Crystal, Symmetry, Case, Method, Remark, Result, lab value
RbKMg2F6, Fm-3m, -, vdW-DF2, doubtful, hole mass (harmonic mean over directions) 2.721 m_e, -
SnBiSbTe4, -, "sheet, -3% biaxial strain in its plane", PW91, -, electron affinity 3.96 eV, -
Li2N2S3O3, "C2, #5", +2% axial strain in the [100] direction, r2SCAN, -, "energy relative to the unstrained cell 0.697 meV/atom; uniaxial stress, positive in tension 0.740 GPa", -
ordered Ta0.5Nb0.5N, "Amm2, #38", +0.5% axial strain in the [100] direction, PBE, -, "density of states within about 0.4 eV of the Fermi level 0.183 states/eV per atom; energy relative to the unstrained cell 0.400 meV/atom; uniaxial stress, positive in tension 2.794 GPa", -
Cu2CsCl3, "Cmcm, #63", -, PBEsol, -, formation energy -1.01 eV per atom, -
SnPdAgAu, "P3m1, #156", -, PET-OMat-S (machine-learned potential), -, lowest optical phonon at the zone centre (negative if imaginary) 78.02 cm⁻¹, -
VS2, P-3m1, -, PBE+D3(BJ), -, volume 15.9 Å³ per atom, -
perovskite ZnKF3, "Pm-3m, #221", -, MS2, -, volume 13.4 Å³ per atom, volume 13.29 Å³/atom (diffraction)
ZrSiS, "P4/nmm, #129", +1% (001) biaxial strain, LDA, -, "energy relative to the unstrained cell 2.718 meV/atom; mean in-plane stress, positive in tension 2.836 GPa", -
Ni5Pt2Fe3, "C2/m, #12", "+4.5% equibiaxial strain in (001), other strain components zero", PBE, -, mean distance to the nearest neighbour 2.581 Å; shortest distance from Fe to its first shell of neighbours 2.511 Å; longest distance from Fe to its first shell of neighbours 2.752 Å, -
CdO, F-43m, -, rSCAN, -, volume 16.2 Å³ per atom, CdO (Fm-3m): volume 12.95 Å³/atom (diffraction)
Ti2N2ClBr, Pmm2, -0.75% biaxial strain in the (001) plane, LDA, without LO-TO splitting, highest zone-center phonon 696 cm⁻¹, -